Simulation summary

Measurements on C24H12Br2O6 (P-1) find a volume of 11.56 Å³/atom (200 K, diffraction). According to r²SCAN+rVV10, C24H12Br2O6 (P-1) has an average volume per atom of 11.1 Å3/atom. According to r2SCAN meta-GGA, Ta2CrRu5B2 (P4/mbm) has a fractional change in magnetic moment per fractional change in volume of 2.67 and a hydrostatic bulk modulus of 285 GPa.